First-principles data

With PBE+D3(BJ), we obtain for tungsten triselenide (Pm-3m, No. 221) a ΔEf of 0.30 eV per atom.

With PBE, we obtain for gadolinium cuprate (I4/mmm, No. 139) ((001)-plane biaxial strain: +3%) an average volume per atom of 13.7 Å³ per atom. When unstrained Gd2CuO4 (I4/mmm) is measured, the volume is 12.75 Å³/atom (diffraction).